{"compound": "orthorhombic Hf4Zr2Ni3Pt3Ge6", "space_group": "Pmm2", "method": "DFT (r2SCAN)", "hole eff. mass (directional harmonic avg.) [m0]": 0.457, "ΔE_mix vs. P-4m2 Zr2NiPtGe2 and P-4m2 Hf2NiPtGe2 [meV per atom]": -1.307}
{"compound": "WSeTe", "system": "chlorine atom occupying a selenium lattice site (Cl(Se)) in a sheet, 1-in-12 replacement", "method": "DFT (PBEsol)", "remark": "doubtful", "substitutional energy [eV]": 1.01}
{"compound": "orthorhombic ordered In0.5Al0.5P", "space_group": "Pmc2_1", "experiment": "In0.5Al0.5P (zincblende random alloy, F-43m): smallest direct gap 2.6 eV (film, low-temperature optical absorption)", "method": "HSE03", "computed direct gap Eg,dir [eV]": 2.290}
{"compound": "orthorhombic In3Ga2P3As2", "space_group": "Imm2", "method": "PET-OMAD-S (machine-learned potential)", "V/N [Å^3/atom]": 24.3}
{"compound": "rutile chromium(IV) oxide (001) surface", "space_group": "P4_2/mnm", "system": "t_film = 7.2 Å", "method": "DFT (PBEsol)", "net magnetic moment μ [μB/atom]": 0.67}
{"compound": "trigonal Mg2SnS3 (10-10) surface", "space_group": "P-3m1", "system": "t_film = 13.1 Å", "method": "DFT (r2SCAN)", "average nearest-neighbor distance [Å]": 2.496, "distance between the top and bottom atomic planes of the slab [Å]": 12.41, "minimum atomic pair distance r_min [Å]": 2.313}
{"compound": "trigonal ordered ZnS0.5Se0.5", "space_group": "P3m1", "system": "neutral sulfur antisite on the zinc site (S(Zn)) (site 5 of 6), 36-atom supercell", "method": "DFT (PBEsol)", "average outward relaxation of the first-neighbor shell around the defect [Å]": 0.100, "maximum host-atom displacement [Å]": 0.173}
{"compound": "orthorhombic ordered NbAs0.5P0.5 (100) surface", "space_group": "Imm2", "system": "t_film = 10.1 Å", "method": "DFT (r2SCAN)", "electronic DOS in a window of about ±0.2 eV centered on the Fermi energy [states/eV per atom]": 0.525}
{"compound": "tetragonal Mg6Zn2BN", "space_group": "P4/mmm", "method": "DFT (PBE)", "cell length a [Å]": 4.447, "unit cell dimension c [Å]": 8.819}
{"compound": "trigonal Ti3Co3Ge2Si", "space_group": "P3", "system": "gallium atom occupying a germanium lattice site (Ga(Ge)) (next to 6 Co and 3 Ti), 1-in-6 replacement", "method": "DFT (PBEsol)", "cell length a [Å]": 6.020, "unit cell dimension c [Å]": 3.745, "doped-site bond distance d_avg, averaged over the 9 nearest neighbours [Å]": 2.478, "relative change in mean atomic volume [%]": 0.146}
{"compound": "W2GeSi3", "space_group": "Cmmm", "system": "neutral Si vacancy (next to 2 Ge, 3 Si and 5 W), 24-atom cell", "method": "DFT (PBE)", "electronic DOS in a window of about ±0.4 eV centered on the Fermi energy [states/eV per atom]": 0.323}
{"compound": "O1-nickel(IV) oxide", "method": "HSE03", "computed VBM–CBM gap [eV]": 2.13}
{"compound": "hexagonal hafnium(IV) carbide", "space_group": "P6_3/mmc", "system": "aluminum atom occupying a hafnium lattice site (Al(Hf)), 1-in-16 replacement", "method": "DFT (PBE)", "substitutional energy [eV]": 2.86}
{"compound": "rhombohedral ordered Ga0.25Al0.75Sb (11-20) surface", "space_group": "R3m", "system": "t_film = 8.8 Å", "method": "PET-OMat-S (machine-learned potential)", "surface energy per unit area [J/m²]": 0.52}
{"compound": "cubic ordered Mg0.25Zn0.75O", "space_group": "Pm-3m", "method": "DFT (PBE)", "mean high-frequency relative permittivity": 4.916, "directionally averaged long-wavelength refractive index": 2.217, "refractive index difference ne − no": 0.000}
{"compound": "tetragonal ordered AlP0.75As0.25", "space_group": "P-4m2", "system": "neutral phosphorus antisite on the aluminum site (P(Al)) (next to 4 P), biaxially strained by +1.5% in the (001) plane, cell of 32 atoms", "method": "HSE03", "computed energy gap between occupied and unoccupied states [eV]": 0.000, "max. atomic spin moment ms [μ_B]": 0.000}
{"compound": "rhombohedral SnSi6C7", "space_group": "R3m", "system": "boron atom occupying a carbon lattice site (B(C)) (site 4 of 7), 4.76% B-doped", "method": "PBE+D3(BJ)", "computed max. energy gap near EF [eV]": 0.922, "computed energy gap between occupied and unoccupied states [eV]": 0.000}
{"compound": "SrMgO2", "space_group": "Pnma", "system": "(001) surface, 10.8 Å film", "method": "PBE+D3(BJ)", "EA [eV]": 2.65}
{"compound": "rutile MoO2", "space_group": "P42/mnm", "method": "revPBE", "remark": "doubtful", "electronic DOS in a window of about ±0.2 eV centered on the Fermi energy [states/eV per atom]": 0.267, "spin polarization around the Fermi energy [%]": 85.03}
{"compound": "monoclinic ordered In0.4Ga0.6P", "space_group": "Cm", "method": "DFT (PBE)", "hole eff. mass (directional harmonic avg.) [m0]": 0.169}
{"compound": "NaHg2", "system": "(10-10) film, about 14 Å thick, with In for the outermost Hg", "method": "DFT (PBE)", "average nearest-neighbor distance [Å]": 3.101, "z_max − z_min of the atomic positions [Å]": 12.17, "separation between a replacement atom and the closest atom in the rest of the thin film [Å]": 2.976}
{"compound": "tetragonal In3PAs2 (100) surface", "space_group": "I-4m2", "system": "t_film = 8.5 Å", "method": "DFT (PBEsol)", "IP [eV]": 4.99}
{"compound": "CsPbI3", "space_group": "P4/mbm", "experiment": "CsPbI3 (Pnma): formation enthalpy -538.9 kJ/mol (solution calorimetry in DMSO)", "method": "DFT (PBE)", "ΔHf [eV atom⁻¹]": -1.16}
{"compound": "SnSeS", "space_group": "Imma", "method": "DFT (r2SCAN)", "remark": "doubtful: it includes the strain energy of another functional's geometry", "ΔHf [eV atom⁻¹]": -0.46}